[LDA] baddeleyite-type TiO2 (P21/c), (001) surface, 10.0 Å film: E_vac − E_VBM = 7.9 eV; vs observed: TiO2 (P42/mnm): ionisation energy = 7.36 eV (single crystal, (001) face, photoelectron spectroscopy)
[HSE06@PBE] (0 0 1)-oriented rocksalt OZn surface, 12.8 Å film: electron affinity (EA) = 4.0 eV; vs observed: OZn (P63mc): electron affinity = 4.2 eV